epsilon-FeSi in P213, +1% biaxial strain in the (111) plane / DFT (PBE) / lattice constant a 4.466 Å / density 6.258 g/cm³ / mean distance to the nearest neighbour 2.280 Å / shortest distance from Si to its first shell of neighbours 2.264 Å / longest distance from Si to its first shell of neighbours 2.788 Å / strain normal to the (111) plane -0.516 %; vs expt.: unstrained FeSi (FeSi type (B20), P213): a = 4.476 Å; unstrained FeSi (P213): density 6.1 g/cm³
K2TiF6 in P-3m1, +3% shear strain between [11-20] and [1-100] / DFT (PBEsol) (remark: without LO-TO splitting) / highest zone-center phonon frequency 591 cm-1; vs expt.: unstrained K2TiF6 (trigonal, P-3m1): highest zone-centre phonon 614 cm⁻¹ (powder, Raman and INS)